DFT results

[r2SCAN+D3(BJ)] monoclinic C5H5FIN in P2_1/m, under 3 GPa pressure: computed band gap = 2.10 eV
[r2SCAN-L] tetragonal La2Ni2SnSiAs2 in P4mm: computed band gap = 0.00 eV
[HSE06+D3] C14H12N2O4 in P-1, +0.8% biaxial strain in the (001) plane: lattice constant a = 3.874 Å, lattice constant b = 8.923 Å, lattice constant c = 9.543 Å, density = 1.488 g/cm³, mean distance to the nearest neighbour = 1.131 Å, shortest distance from O to its first shell of neighbours = 1.050 Å; vs measured: C14H12N2O4 (P-1): a = 3.804, b = 8.874, c = 9.876 Å (single crystal, 150 K, single-crystal diffraction, on the paper's own axes)
[r2SCAN+D3(BJ)] C5H5NO3S in P21/c, at 2 GPa: mean electron effective mass = 1.85 m_e